{"compound": "ordered Hg0.8Zn0.2S (100) surface", "space_group": "I-4m2", "system": "d_slab = 8.1 Å", "method": "HSE12", "computed smallest direct gap [eV]": 2.049}
{"compound": "SrZnO2 (010) surface", "space_group": "Pna21", "system": "d_slab = 10.8 Å", "method": "HISS", "computed smallest direct gap [eV]": 4.197, "experiment": "SrZnO2 (Pnma): band gap = 3.95 eV (nanostructure, optical absorption edge)"}
{"compound": "AcLaS4", "system": "(010) film, about 8 Å thick (on the ordered crystal's own axes)", "method": "hybrid DFT (HSE06)", "computed smallest direct gap [eV]": 2.592}
{"compound": "CsRbOsO4", "space_group": "I-4", "method": "hybrid DFT (HSE06)", "computed smallest direct gap [eV]": 2.821}
{"compound": "ZrSnS4", "space_group": "C2/c", "method": "GLLB-SC", "computed smallest direct gap [eV]": 2.038}
{"compound": "PbGe2Br6", "space_group": "C2/m", "system": "two-dimensional (2D) nanosheet, 2-layer-thick film", "method": "hybrid DFT (HSE06)", "computed smallest direct gap [eV]": 3.306, "hole effective mass mh* harmonically averaged over directions [m_0]": 1.932}
{"compound": "PbS2", "space_group": "Pa-3", "method": "mBEEF", "computed smallest direct gap [eV]": 1.622}
{"compound": "ScIn3S6", "space_group": "P21/m", "method": "hybrid DFT (HSE06)", "computed smallest direct gap [eV]": 2.349}
{"compound": "PbFAt", "space_group": "P4/nmm", "system": "sheet, 2 layers", "method": "rev-vdW-DF2", "computed smallest direct gap [eV]": 1.695}
{"compound": "Fr2Zn2Te3 (010) surface", "space_group": "C2/m", "system": "d_slab = 8.9 Å", "method": "hybrid DFT (HSE06)", "remark": "doubtful: the cells may differ in a second way, such as a distortion that only some of them made, so their differences needn't come from the stated change", "computed smallest direct gap [eV]": 2.475}
{"compound": "BeCdSe2 (110) surface", "space_group": "I-42d", "system": "d_slab = 6.0 Å", "method": "hybrid DFT (HSE06)", "computed smallest direct gap [eV]": 3.189}
{"compound": "Rb2AgNbS4", "system": "film with its surfaces parallel to the (010) planes, approx. thickness 14 Å, Te instead of the outermost S", "method": "DFT-PBEsol", "computed smallest direct gap [eV]": 1.286}
{"compound": "Hf3SSe2Te3", "space_group": "R3", "system": "sheet, 1 layer", "method": "HSE06+D3(BJ)", "computed smallest direct gap [eV]": 1.316}
{"compound": "In3Al2NP4 (010) surface", "space_group": "Cm", "system": "d_slab = 5.9 Å", "method": "DFT (r2SCAN)", "computed smallest direct gap [eV]": 1.259}
{"compound": "InGaNSb", "space_group": "Pmn21", "system": "(100) surface, 7.6 Å film", "method": "HISS", "computed smallest direct gap [eV]": 1.822}
{"compound": "Pb4SnSe4Te (11-20) surface", "space_group": "R-3m", "system": "d_slab = 6.5 Å", "method": "hybrid DFT (HSE06)", "computed smallest direct gap [eV]": 0.254, "experiment": "bulk Pb4SnSe4Te (alloy, Fm-3m): band gap = 0.14 eV (300 K, handbook value)"}